Calculated properties

compound & space group & case & experimental value & theory & remark & result \\
\hline
MgNa$_{2}$Se$_{2}$ & Ibam, No. 72 & uniaxial [001] strain of -1.2% & - & DFT (PBEsol) & - & mean electron effective mass 0.21 m_e \\
NiMnSb$_{6}$ & C2/m, No. 12 & - & - & DFT (PBE) & - & volume 25 Å³/atom \\
CrAs & P6$_{3}$/mmc, No. 194 & - & CrAs (zincblende, F-43m): saturation moment per atom 1.5 μB (film, 300 K, epitaxial on GaAs(001), field in plane, SQUID magnetometry) & WC & - & net magnetic moment 1.2 μB/atom \\
GaScN$_{2}$ & P4/mmm, No. 123 & +1.6% strain along [110], no Poisson relaxation & - & DFT (PBE) & - & energy relative to the unstrained cell 2.684 meV/atom; uniaxial stress, positive in tension 4.832 GPa \\
Al$_{2}$Ga$_{3}$BN$_{6}$ & P3m1, No. 156 & - & - & r2SCAN meta-GGA & - & calculated smallest direct gap 3.284 eV \\
SnAu & P6$_{3}$/mmc, No. 194 & keeping the PtSn lattice & - & DFT (PBEsol) & without LO-TO splitting & highest zone-center phonon frequency 193 cm-1 \\
Zr$_{2}$HfN$_{3}$ & P$\bar{3}$m1, No. 164 & uniaxial [0001] strain of +2.25% & - & DFT-LDA & - & density of states within about 0.2 eV of the Fermi level 0.321 states/eV per atom \\
Ta4VCN4 & Cm & -1.5% uniaxial strain along [001] & - & r2SCAN meta-GGA & - & lattice constant a 12.45 Å; lattice constant b 2.948 Å; lattice constant c 5.730 Å; density 13.37 g/cm³; mean distance to the nearest neighbour 2.164 Å; shortest distance from C to its first shell of neighbours 2.156 Å \\
Ta2NbWMo2 & Cmm2 & +1% biaxial strain in the (100) plane & - & SevenNet-l3i5 (machine-learned potential) & - & energy relative to the unstrained cell 2.519 meV/atom; mean in-plane stress, positive in tension 2.356 GPa \\
Cs2Ge2Cl3Br3 & P-4m2 & at 1 GPa & - & PET-OMAD-S (machine-learned potential) & - & volume 30 Å³/atom \\
Ga$_{5}$CoLu & P4/mmm, No. 123 & -3% strain along [001], no Poisson relaxation & - & DFT (PBE) & - & mean distance to the nearest neighbour 2.581 Å; shortest distance from Co to its first shell of neighbours 2.452 Å; longest distance from Co to its first shell of neighbours 2.452 Å \\
Na2WO4 & Fd-3m & -1.5% uniaxial strain along [111] & - & DFT-LDA & - & mean electron effective mass 0.52 m_e \\
ScPb2TaO6 & Amm2 & - & - & DFT (PBE) & - & hole mass (harmonic mean over directions) 0.630 m_e \\
GeSi$_{3}$C$_{3}$Sn & P3m1, No. 156 & at a pressure of 4.5 GPa & - & DFT-LDA & - & density of states within about 0.2 eV of the Fermi level 0.232 states/eV per atom \\
Li2TaSbO6 & R3 & - & - & DFT (PBEsol) & - & volume 10 Å³/atom \\
Nb$_{2}$ZrHfO$_{8}$ & Pmm2, No. 25 & - & - & DFT-LDA & doubtful: it includes the strain energy of another functional's geometry & formation energy -3.4 eV/atom \\
AlGaNiRu & P4mm, No. 99 & -1% (001) biaxial strain & - & DFT-LDA & - & volume 12 Å³/atom \\
MoSSe & P3m1, No. 156 & - & - & DFT (PBE) & doubtful: it includes the strain energy of another functional's geometry & formation energy -0.8 eV/atom \\
YCN & C2/m, No. 12 & - & - & r2SCAN meta-GGA & - & mean distance from the Y site to its 4 nearest neighbours 2.357 Å \\
TiCs$_{2}$PCl & P$\bar{6}$m2, No. 187 & - & - & DFT (PBEsol) & - & formation energy -0.8 eV/atom \\
rutile SnO$_{2}$ & - & +1.6% (001) biaxial strain & unstrained SnO2 (P42/mnm): volume 11.92 Å³/atom (diffraction) & PET-MAD-S 1.6 (machine-learned potential) & - & volume 12 Å³/atom \\
SnCoCu$_{2}$ & Fm$\bar{3}$m, No. 225 & - & - & AM05 & not the ground state & density of states within about 0.2 eV of the Fermi level 0.821 states/eV per atom; mean Fermi velocity 3.658 10⁵ m/s; spin polarisation near the Fermi level -49.66 %; largest spin moment on one atom 0.968 μB \\
Ti$_{2}$PbSrO$_{6}$ & P4/mmm, No. 123 & -3% strain along [001], no Poisson relaxation & - & PET-MAD-S 1.6 (machine-learned potential) & - & energy relative to the unstrained cell 12.10 meV/atom; uniaxial stress, positive in tension -11.34 GPa \\
fluorite-type CoSi$_{2}$ & Fm$\bar{3}$m, No. 225 & - & volume 12.87 Å³/atom (diffraction) & DFT-LDA & - & volume 12 Å³/atom \\
MgH$_{4}$O$_{2}$Cl$_{2}$ & C2/m, No. 12 & under +3.38% shear between [001] and [010] & - & DFT (PBE) & - & mean distance to the nearest neighbour 1.368 Å; shortest distance from Cl to its first shell of neighbours 2.182 Å; longest distance from Cl to its first shell of neighbours 2.233 Å \\
Ga$_{2}$YN$_{3}$ & Cm, No. 8 & - & - & DFT (PBEsol) & - & shortest distance from Ga to its first shell of neighbours 1.898 Å; longest distance from Ga to its first shell of neighbours 2.080 Å \\
zinc-blende CuCl & - & - & electron mass 0.43 m_e (experimental value from a literature table) & DFT (PBE) & - & mean electron effective mass 0.22 m_e \\
CuCo$_{2}$ & I4/mmm, No. 139 & - & - & MACE-MPA-0 (machine-learned potential) & - & volume 11 Å³/atom \\
β-Fe$_{2}$PO$_{5}$ & I4$_{1}$/amd, No. 141 & - & volume 11.08 Å³/atom (293 K, diffraction) & MACE-MPA-0 (machine-learned potential) & - & volume 12 Å³/atom \\
HfS2 & - & sheet, +4% uniaxial strain along a shortest lattice vector & - & DFT (PBEsol) & - & energy relative to the unstrained cell 13.74 meV/atom; uniaxial stress, positive in tension 2.921 N/m \\
In$_{4}$Te$_{2}$SeS & P3m1, No. 156 & - & - & PBE+D3(BJ) & - & volume 31 Å³/atom \\
Mo$_{2}$SSe$_{3}$ & - & freestanding sheet, in-plane ε$_{xx}$ = ε$_{yy}$ = +2.25% & - & Stillinger-Weber (force field) & without LO-TO splitting & highest zone-center phonon frequency 467 cm-1 \\